Simulation summary

Mg7Si4O16H2 [C2] by optB86b-vdW => volume 9.4 Å³ per atom; vs experiment: Mg7Si4O16H2 (Pmma): volume 9.28 Å³/atom (diffraction)
Heusler GaMnRu2 [Fm-3m] by rVV10 => heat of formation -0.22 eV per atom
eskolaite (chromium(III) oxide) by GGA-PBEsol => highest Γ phonon frequency (with NAC) 667 cm⁻¹
bütschliite K2CaC2O6 by BEEF-vdW => unit cell dimension a 5.473 Å, length of lattice vector c 18.662 Å; vs experiment: a = 5.38, c = 18.12 Å (X-ray diffraction)
topaz-OH (Al2SiO6H2) [Pnma] by r²SCAN => volume 8.1 Å³ per atom
Li2ZrF6 [P-31m] by HSE06+D3 (remark: the highest of several in any direction) => long-wavelength LO phonon frequency ωLO 645 cm⁻¹
Ti2CS [P63/mmc] by PET-OMat, Reuss's bound at 300 K, on a structure that the potential relaxed and DFT didn't => B0 176 GPa; vs experiment: bulk modulus 191 GPa (powder, synchrotron X-ray diffraction in a diamond anvil cell to 47 GPa)
Ir2Ce [Fd-3m] by SCAN => heat of formation -0.90 eV per atom
rock-salt ZrC [Fm-3m] by PBE0 => C33 500 GPa, C44 177 GPa, C66 177 GPa; vs experiment: C44 159.3 GPa (cubic, single crystal, 298 K)
Heusler AlZrNi2 by HSEsol => m_spin(Ni) 0.37 μB
Fe2SiO4 (ferrous orthosilicate) [Pnma] by B3LYP (remark: in its own antiferromagnetic order) => net magnetization 0.00 μB per atom
B2 cobalt aluminide [Pm-3m] by revPBE => unit cell dimension a 2.868 Å; vs experiment: a = 2.857 Å (CsCl type)
A15 trivanadium silicide [Pm-3n] by r2SCAN+rVV10 => unit cell dimension a 4.668 Å; vs experiment: a = 4.712 Å
Ti3GeC2 MAX phase by PBEsol, at 300 K with vibrations, on the crystal relaxed again in that => volume 12.1 Å³ per atom
rutile ferrous fluoride [P42/mnm] by revPBE => m_spin(Fe) 3.35 μB; vs experiment: ordered moment 4.05 μB (rutile, powder, for Fe, neutron diffraction)
orthorhombic potassium sulphate by HSEsol (remark: the highest of several in any direction) => long-wavelength LO phonon frequency ωLO 1235 cm⁻¹